formula & symmetry & case & experimental value & functional & V/N [Å³/atom] \\
\hline
YInSe$_2$ & R-3m & - & - & WC & 27.1 \\
In$_3$Al$_2$AsSb$_4$ & R3m & at 0.5 GPa & - & DFT (PBEsol) & 30.7 \\
In$_2$PAs & P3m1 & +1.2% biaxial strain in the (0001) plane & - & OFR2 & 27.2 \\
BaAgP & P-6m2 & - & BaAgP (P63/mmc): volume 25.76 Å³/atom (diffraction) & PET-OMAD-S (machine-learned potential) & 25.3 \\
WTiSiGe$_3$ & Amm2 & - & - & DFT (PBEsol) & 14.8 \\
YAlH$_6$ & R-3m & - & - & PET-MAD-S 1.6 (machine-learned potential) & 8.3 \\
Rb$_2$NaKH$_4$ & Cmmm & - & - & BEEF-vdW & 24.2 \\
SrC$_2$ (strontium dicarbide) & P4$_2$/mnm & - & SrC2 (I4/mmm): volume 19.09 Å³/atom (diffraction) & rev-vdW-DF2 & 20.2 \\
Hf$_3$Te$_2$SeH$_3$I$_3$ & Cm & - & - & r2SCAN+D3(BJ) & 22.1 \\
Ba$_2$SiS$_4$ (barium thiosilicate) & P2$_1$/m & - & - & DFT (PBEsol) & 26.0 \\
wurtzite ZnTe & P63mc & at 1 GPa & ZnTe (P63mc) at ambient pressure: volume 27.59 Å³/atom (diffraction) & DFT (LDA) & 26.2 \\
chalcopyrite copper indium sulfide & I-42d & -3% biaxial strain in the (100) plane & unstrained CuInS2 (I-42d): volume 21.20 Å³/atom (diffraction) & PET-MAD-S 1.6 (machine-learned potential) & 20.8 \\
WAs$_2$ (tungsten diarsenide) & C2/m & +2.4% biaxial strain in the (010) plane & - & DFT (PBEsol) & 17.2 \\
Ga4Al4TeSe7 & P3m1 & -2% uniaxial strain along [11-20] & - & rVV10 & 26.1 \\
Hf$_5$ZrGa$_3$O$_3$ & Cm & - & - & DFT (r2SCAN) & 15.4 \\
CH$_3$Cl & Cmc2$_1$ & at 1.5 GPa & - & rVV10 & 10.1 \\
BeCd$_3$TeSe$_3$ & R3m & - & - & DFT (r2SCAN) & 26.9 \\
Ir4As4Se3S & R3 & - & - & SCAN+rVV10 & 16.9 \\
MnPb$_4$ & Im-3m & - & - & DFT (LDA) & 27.3 \\
LuTaO$_4$ (lutetium tantalate) & Cmc2$_1$ & - & LuTaO4 (P2/c): volume 11.92 Å³/atom (diffraction) & DFT (PBEsol) & 13.0 \\
Nb$_3$MoS$_8$ & R3m & -3% biaxial strain in the (0001) plane & - & rVV10 & 18.6 \\
RbIrTe$_2$ & P-3m1 & - & - & MS2 & 29.1 \\
BaSrF$_2$ & R-3m & - & - & hybrid DFT (HSE06) & 28.7 \\
Pd$_2$Au & Immm & - & - & EAM (force field) & 15.5 \\